Computed values

| formula | symmetry | case | experiment | functional | remark | result |
|---|---|---|---|---|---|---|
| La3Re2O10 | C2/m | -1.5% biaxial strain in the (001) plane | unstrained La3Re2O10 (C2/m): volume 13.31 Å³/atom (diffraction) | SevenNet-l3i5 (machine-learned potential) | - | mean atomic volume 14 Å³/atom |
| TaZrC2 | P4/mmm | - | - | MACE-MPA-0 (machine-learned potential) | - | Hill shear modulus 218.6 GPa; Young's modulus E in the Hill approximation 536.7 GPa; elastic constant C11 613.1 GPa; elastic constant C12 219.6 GPa; elastic constant C13 160.4 GPa; elastic constant C33 650.7 GPa |
| ordered Al0.25In0.75P | P-43m, no. 215 | - | - | PBEsol | - | hole conductivity effective mass (directional harmonic mean) 0.223 m_0 |
| A7 Sb | - | +1.5% uniaxial strain along [0001] | unstrained Sb (rhombohedral beta-antimony, R-3m): highest zone-centre phonon 150.1 cm⁻¹ (Raman microscopy) | PBE | without LO-TO splitting | maximum zone-center phonon frequency (no LO-TO splitting) 148 cm-1 |
| Ni4PdCoFe2 | C2/m, no. 12 | - | - | MACE-MPA-0 (machine-learned potential) | without LO-TO splitting | maximum zone-center phonon frequency (no LO-TO splitting) 289 cm-1 |
| AuAg9In2 | P4/mmm | -2.4% biaxial strain in the (100) plane | - | MACE-MPA-0 (machine-learned potential) | - | mean atomic volume 18 Å³/atom |
| TaNaS3 | Cc, no. 9 | at 2 GPa | - | PBE0@PBE | - | theoretical lowest direct band-gap energy E_dir 1.428 eV |
| Ga2InBSb4 | Pmm2, no. 25 | - | - | PBEsol | - | formation energy per atom 0.2 eV atom⁻¹ |
| TaLuO4 | P-4m2, no. 115 | - | - | PBE0@PBE | - | theoretical VBM–CBM gap 5.2 eV |
| Ga5InP3As3 | Pm, no. 6 | -1.5% uniaxial strain along [100] | - | PBEsol | - | theoretical lowest direct band-gap energy E_dir 0.757 eV |
| SnSiO4 | F-43m | - | - | r²SCAN | - | mean atomic volume 22 Å³/atom |
| Cd | R-3m, no. 166 | - | Cd (P63/mmc): band gap 0 eV (a metal, no gap) | optB88-vdW | - | theoretical VBM–CBM gap 0.0 eV |
| PbSnO3 | P4mm | - | PbSnO3 (Fd-3m): band gap 2.8 eV (powder, UV-vis diffuse reflectance) | GLLB-SC | - | theoretical VBM–CBM gap 3.3 eV |
| W3MoS8 | P-6m2 | -3% biaxial strain in the (0001) plane | - | CHGNet 0.3.0+D3(BJ) (machine-learned potential) | - | energy difference ΔE with respect to the unstrained lattice 23.31 meV/atom; mean in-plane stress σ∥ (positive = tensile) -7.101 GPa |
| MnIrO4 | Cmmm, no. 65 | - | - | rSCAN | not the ground state; doubtful | net magnetic moment μ 0.4 μB per atom |
| C3Si7 | I-4m2, no. 119 | - | - | r²SCAN | - | ρ 2.627 g/cc; nearest-neighbor distance averaged over all atoms 2.090 angstrom; cell length a 3.419 angstrom; lattice parameter c 25.15 angstrom; C-site bond length averaged over the 4 nearest neighbours 1.921 angstrom |
| NiPdPtFe | Pmmm, no. 47 | +2% uniaxial strain along [001] | - | PBE | - | cell length a 3.653 angstrom; unit-cell edge length b 3.826 angstrom; lattice parameter c 3.943 angstrom; ρ 12.54 g/cc; nearest-neighbor distance averaged over all atoms 2.645 angstrom; shortest center-to-vertex distance in the Pd coordination polyhedron 2.645 angstrom |
| GaMg2AgSe4 | Pmn2_1, no. 31 | +1.2% biaxial strain in the (010) plane | - | r²SCAN | - | maximum first-shell Mg–neighbour separation r_max 2.593 angstrom; lattice strain Δd/d0 of the (010) planes -1.282 % |
| MoSeTe | - | sheet | - | PBE | doubtful | electron affinity (EA) 4.2 eV |
| KAgBr2 | P-3m1 | - | - | PET-MAD-S 1.6 (machine-learned potential) | - | formation energy per atom -1.3 eV atom⁻¹ |
| Sn3Sr2BaO9 | P4/mmm, no. 123 | - | - | PBEsol | - | formation energy per atom -2.3 eV atom⁻¹ |
| WMo3S8 | Imm2 | - | - | LDA | doubtful | electron effective mass 0.55 m_0 |
| LiPSe2 | Cc, no. 9 | - | - | PBEsol | - | hole conductivity effective mass (directional harmonic mean) 0.345 m_0 |
| GaAl | R-3m | +3% biaxial strain in the (10-10) plane | - | LDA | - | DOS within ~0.2 eV of EF 0.382 states/eV per atom; mean in-plane stress σ∥ (positive = tensile) 0.448 GPa |